carbon dioxide (CO2) (No. 167)
functional: HSE06+D3
average volume per atom: 15 Å³/atom
expt.: CO2 (Pa-3): volume 14.82 Å³/atom (150 K, diffraction)

Ag2HfS2Se (No. 12), -1% axial strain in the [010] direction
functional: r²SCAN
average volume per atom: 23 Å³/atom

Pt5Pd2Zn (I4/mmm), +1.2% biaxial strain in the (100) plane
functional: PBEsol
average volume per atom: 15 Å³/atom

Ga2B3N3P2 (No. 119), under 9 GPa pressure
functional: SevenNet-l3i5 (machine-learned potential)
average volume per atom: 9 Å³/atom

BaSrAl4S8 (C222)
functional: SG4
average volume per atom: 24 Å³/atom

V2MoO8 (Cmm2)
functional: r²SCAN
average volume per atom: 13 Å³/atom
expt.: volume 13.18 Å³/atom (diffraction)

Na3Mn2BiO6 (No. 12)
functional: HSE06
average volume per atom: 12 Å³/atom

GdHO2 (No. 11)
functional: MACE-MPA-0 (machine-learned potential)
average volume per atom: 12 Å³/atom